Computed values

| Formula | Space group | System | Functional | Remark | Calculated energy band gap [eV] | observed |
|---|---|---|---|---|---|---|
| FeLiNbSn | F-43m, No. 216 | - | r²SCANh | - | 1.32 | - |
| Ba₃Cu₆Ge₂Si | C2/m, No. 12 | under biaxial strain of +2.25% in the (001) plane, other dimensions fixed | r2SCAN | - | 0.00 | - |
| Hg₂Mg₂SSe₃ | R3m, No. 160 | - | HSE06 | - | 0.88 | - |
| Mg₂SnY₃ | P-3m1, No. 164 | +1.2% isotropic strain within the (0001) plane | HSE06 | - | 0.00 | - |
| HfBi2 | Pnma | - | BEEF-vdW | - | 0.00 | - |
| Nb2RhCu3Al2 | P3m1 | on the lattice of Hf2RhCu3Al2 | r2SCAN | - | 0.00 | - |
| CuLaS₃Sr | Cmcm, No. 63 | - | HSE06 | - | 2.35 | CuLaS3Sr (alloy, Pnma): band gap 1.86 eV (diffuse reflectance) |
| CeFN | R-3m, No. 166 | - | HSE06 | - | 2.20 | - |
| S₂Se₂Te₂Zr₃ | P1, No. 1 | P1 ordering, 40% unlike pairs | HSE06+D3(BJ) | - | 0.58 | - |
| TiNiAl6 | C2 | - | HSEsol | - | 0.00 | - |
| Co₁₃Ir₃ | P4/mmm, No. 123 | - | r2SCAN | - | 0.00 | - |
| TiCrN | P4/nmm | - | HSE06 | - | 0.00 | - |
| CuNiSn₈ | C222, No. 21 | - | PBEsol | - | 0.00 | - |
| Pb2HgO2Cl2 | C2/m | - | HSE06 | - | 3.51 | - |
| ordered RuSi₀.₅Ge₀.₅ | P2₁, No. 4 | in the unit cell of Fe₂SiGe | GW (G0W0@r²SCAN) | doubtful | 0.20 | unstrained RuSi0.5Ge0.5 (alloy, P213): band gap 0.2 eV (electrical transport) |
| GeFBr | P21/m | on the lattice of SnFBr | LDA | - | 2.78 | - |